Computed values

1. Zr2VC2N (space group P-3m1): DFT (PBEsol) second-order elastic constant C33 505.9 GPa, second-order elastic constant C44 209.3 GPa, Drude plasma energy ħω_p averaged over directions 3.376 eV, in-plane Drude plasma frequency 3.714 eV, Drude plasma frequency for light polarized along c 2.570 eV, ρ0λ averaged over transport directions 21.00 10⁻¹⁶ Ω m²
2. 27R-SiC, +2% strain along the [0001] axis, no transverse cell relaxation: Tersoff (force field) ΔE vs. the undeformed cell 6.833 meV atom⁻¹, uniaxial stress σ (positive in tension) 10.42 GPa
3. scandium zirconium gallium nitride Sc2ZrGaN (space group P4/mmm): DFT (PBEsol) theoretical band-gap energy 0.00 eV
4. gadolinium gallium oxide GdGa3O6 (space group R3): MACE-MPA-0 (machine-learned potential) ΔEf -2.33 eV/atom
5. Ag10PtAu intermetallic (space group Fmmm), +3% isotropic strain within the (100) plane: MACE-MPA-0 (machine-learned potential) (remark: without LO-TO splitting) highest Γ-point phonon frequency 151 1/cm
6. Cu2Al2Te3S (space group C2): DFT (PBEsol) ρ 5.084 g cm⁻³, mean NN distance 2.387 Å, lattice constant a 12.86 Å, cell length b 5.796 Å, unit cell dimension c 5.818 Å, interaxial angle β in the conventional cell 116.1 deg
7. HfPt2Si2 (space group I4/mmm): PET-OMat-S (machine-learned potential) ΔEf -0.74 eV/atom
8. strontium zinc fluoride SrZn2F6 (space group P-31m), uniaxial [1-100] strain of -2%: r2SCAN meta-GGA lattice constant a 5.240 Å, unit cell dimension c 5.256 Å, ρ 4.355 g cm⁻³, mean NN distance 2.067 Å, shortest bond length from F to its first coordination sphere 2.020 Å, longest F bond length in the first coordination shell 2.036 Å
9. NbCo3Al2 intermetallic (space group P4/mmm): SevenNet-0 (machine-learned potential) Voigt–Reuss–Hill shear modulus 40.15 GPa, Hill Young's modulus EH 112.8 GPa, second-order elastic constant C11 216.4 GPa, second-order elastic constant C12 171.2 GPa, second-order elastic constant C13 195.9 GPa, second-order elastic constant C33 250.9 GPa
10. IrCo4 (space group R-3m): r2SCAN meta-GGA (remark: without LO-TO splitting) highest Γ-point phonon frequency 287 1/cm
11. ZrPdIn (space group P63/mmc): SevenNet-l3i5 (machine-learned potential) incompressibility 112 GPa
12. 2H-WSe2, uniaxial [11-20] strain of -1.5%: HSE06+D3(BJ) theoretical direct gap Eg,dir 2.029 eV; vs measured: unstrained WSe2 (P63/mmc): smallest direct gap = 1.69 eV (0 K, reflectance of the A exciton)
13. Ag2GeSn (space group P4/mmm): DFT (PBEsol) (remark: without LO-TO splitting) highest Γ-point phonon frequency 138 1/cm
14. W2Ru3Ir3 (space group Amm2): r2SCAN meta-GGA electron-phonon resistivity at 300 K 11.8 uOhm cm
15. Ni5In intermetallic (space group Cmmm): r2SCAN meta-GGA lattice constant a 3.657 Å, cell length b 10.81 Å, unit cell dimension c 3.624 Å, ρ 9.461 g cm⁻³, mean NN distance 2.479 Å
16. Ir6Zn3ZrAl2 intermetallic (space group Immm), -0.75% isotropic strain within the (100) plane: r2SCAN meta-GGA atomic volume 14.0 Å3/atom
17. cubic perovskite BaPbO3: DFT (PBEsol) maximum phonon frequency at Γ (simulation cell) 654.8 1/cm
18. Sr2Pt2Al intermetallic (space group Immm): DFT (PBEsol) electron-phonon resistivity at 300 K 20.4 uOhm cm
19. ZrMoN (space group P31m): PET-OMat-S (machine-learned potential) ΔEf -0.84 eV/atom
20. Cu3GeS4 (space group I-42m): HSE06 hybrid DFT near-Fermi-level density of states (DOS, window half-width ≈ 0.2 eV) 0.524 states/eV per atom
21. sodium lithium bismuth iodide NaLi2BiI6 (space group R3), +3% isotropic strain within the (0001) plane: r2SCAN meta-GGA static dielectric constant ε0 17.4
22. Sr2AgAl intermetallic (space group Amm2): DFT (PBEsol) near-Fermi-level density of states (DOS, window half-width ≈ 0.2 eV) 0.851 states/eV per atom, mean magnitude of the group velocity on the Fermi surface 3.919 10⁵ m/s, Voigt–Reuss–Hill shear modulus 8.92 GPa, Hill Young's modulus EH 24.29 GPa, Drude plasma energy ħω_p averaged over directions 3.881 eV, ρ0λ averaged over transport directions 16.34 10⁻¹⁶ Ω m²
23. Nb2TaMo3 intermetallic (space group P2/m): DFT (PBEsol) ΔEf -0.09 eV/atom
24. Si5C3SnGe (space group Cm): HSE06 hybrid DFT ΔEf 0.21 eV/atom